{"compound": "Nb3Ru5Ti2", "space_group": "C2/m", "system": "(100) face, 12.9 Å film", "method": "HSEsol", "calculated bandgap energy [eV]": 0.00}
{"compound": "BaKSb", "space_group": "P63/mmc", "system": "(11-20) face, 11.9 Å film", "method": "rMGGAC", "calculated bandgap energy [eV]": 0.92}
{"compound": "ClMnO3Sr2", "space_group": "P4/nmm", "method": "HSE", "remark": "doubtful", "calculated bandgap energy [eV]": 0.72}
{"compound": "Ni2CuAl2", "space_group": "P3m1", "method": "TM", "calculated bandgap energy [eV]": 0.00}
{"compound": "Ba5Ca2Sr3Zn2", "space_group": "Imm2", "method": "GGA-PBEsol", "calculated bandgap energy [eV]": 0.00}
{"compound": "As3K3MgO12Zn2", "space_group": "C2", "method": "GGA-PBEsol", "calculated bandgap energy [eV]": 3.28}
{"compound": "TaN", "space_group": "I41md", "system": "(110) surface, 9.2 Å film", "method": "HSE", "calculated bandgap energy [eV]": 0.79, "lab value": "bulk TaN (ε, hexagonal, P-62m): band gap = 0 eV (a metal, no gap)"}
{"compound": "AuBaSn", "space_group": "P63/mmc", "method": "HSE", "calculated bandgap energy [eV]": 0.00}
{"compound": "La2MgMnO6", "space_group": "R-3", "system": "(11-20) face, 8.2 Å film", "method": "HISS", "calculated bandgap energy [eV]": 3.71}
{"compound": "IrPTe", "space_group": "P21/c", "system": "(001) face, 12.1 Å film", "method": "HSE", "calculated bandgap energy [eV]": 0.60}
{"compound": "CaCo2SiP", "space_group": "I4mm", "system": "(100) surface, 5.7 Å film", "method": "GGA-PBEsol", "calculated bandgap energy [eV]": 0.00}
{"compound": "tetragonal YNbO4", "space_group": "I41/a", "system": "(001) surface, 10.9 Å film", "method": "HSE", "calculated bandgap energy [eV]": 5.38, "lab value": "bulk YNbO4 (monoclinic fergusonite, C2/c): band gap = 4.55 eV (powder, UV-vis diffuse reflectance)"}
{"compound": "D011 Al3Ni", "system": "(001) face, 12.0 Å film", "method": "GGA-PBEsol", "calculated bandgap energy [eV]": 0.00, "lab value": "bulk Al3Ni (Pnma): band gap = 0 eV (metallic, no gap)"}
{"compound": "YPd2Ga", "space_group": "Pnma", "system": "(110) surface, 7.6 Å film", "method": "HISS", "calculated bandgap energy [eV]": 0.00}
{"compound": "CGa2V6", "system": "(101) slab, about 9 Å thick (on the ordered crystal's own axes), with Nb for the outermost V", "method": "HSE", "calculated bandgap energy [eV]": 0.00}
{"compound": "SbTeY2", "space_group": "P4/mmm", "method": "HISS+SOC", "calculated bandgap energy [eV]": 0.00}